DFT results

CaZnBiSb (space group I4/mmm), -0.5% biaxial strain in the (100) plane / r2SCAN / calculated energy band gap 0.00 eV
FeCuGe (space group Cmcm) / GAM / average DOS within approximately ±0.4 eV of the Fermi level 0.562 states/eV per atom / max. atomic spin moment ms 2.408 Bohr magnetons
ReWCr10 (space group P-1), +3% biaxial strain in the (001) plane / BEEF-vdW / calculated energy band gap 0.00 eV
La2HfRh4Pb3 (space group P-4m2) / PET-MAD-S 1.6 (machine-learned potential) / C44 7.10 GPa / VRH Poisson's ratio 0.432 / longitudinal sound velocity vl (polycrystalline) 3.447 km s⁻¹ / polycrystalline transverse sound velocity 1.193 km s⁻¹ / Debye temperature from elastic constants 142.7 K
Fe3Al (space group Fm-3m), -1% biaxial strain in the (111) plane / PBEsol+SOC / net magnetization 1.42 μB per atom [expt.: unstrained Fe3Al (Fm-3m): saturation moment per atom = 1.3 μB]
In6S7 (hexaindium heptasulfide) (space group P2_1/m), -1.6% uniaxial strain along [010] / PBEsol / V/N 22.4 Å³ per atom [expt.: unstrained In6S7 (P21/m): volume = 22.86 Å³/atom (diffraction)]
ordered Ba0.5Sr0.25Ca0.25Te (space group P2/m) / r2SCAN / E_f -2.03 eV per atom
C2H4S2 (space group Pna2_1), at 3 GPa / N12 / calculated energy band gap 1.87 eV
Ir5Au (space group Cmmm), +1% biaxial strain in the (100) plane / r2SCAN / average DOS within approximately ±0.2 eV of the Fermi level 1.274 states/eV per atom / energy difference ΔE with respect to the unstrained lattice 4.477 meV per atom / mean biaxial stress (tension positive) 4.796 GPa
V2WSi6 (space group C222), +1% uniaxial strain along [001] / r2SCAN / longest W–neighbour distance in the first coordination sphere 2.652 Å / average lateral strain -0.214 %
K2TeBrCl5 (space group I4mm), -2.4% uniaxial strain along [100] / B3PW91 / calculated direct gap Eg,dir 3.707 eV
MgScBi (space group P4/nmm) / PET-OMat-S (machine-learned potential) (remark: without LO-TO splitting) / highest phonon wavenumber at q = 0 (without LO–TO splitting) 224 1/cm
Fe2Co (space group P-3m1) / vdW-DF2 / average DOS within approximately ±0.2 eV of the Fermi level 0.599 states/eV per atom / mean magnitude of the group velocity on the Fermi surface 4.338 10⁵ m/s / spin polarisation near the Fermi level -51.67 % / max. atomic spin moment ms 2.545 Bohr magnetons
Bi2WO6 (BWO) (space group Aea2), -3% biaxial strain in the (001) plane / PBEsol / V/N 13.1 Å³ per atom [expt.: unstrained Bi2WO6 (Pca21): volume = 13.53 Å³/atom (296 K, diffraction)]
Mn3Pb (space group P4mm) / MACE-MPA-0 (machine-learned potential) (remark: doubtful) / C44 54.99 GPa / VRH Poisson's ratio 0.240 / longitudinal sound velocity vl (polycrystalline) 3.529 km s⁻¹ / polycrystalline transverse sound velocity 2.064 km s⁻¹ / Debye temperature from elastic constants 269.4 K
W2Cu5Pt7Au2 (space group I-42m) / PBEsol / V/N 14.3 Å³ per atom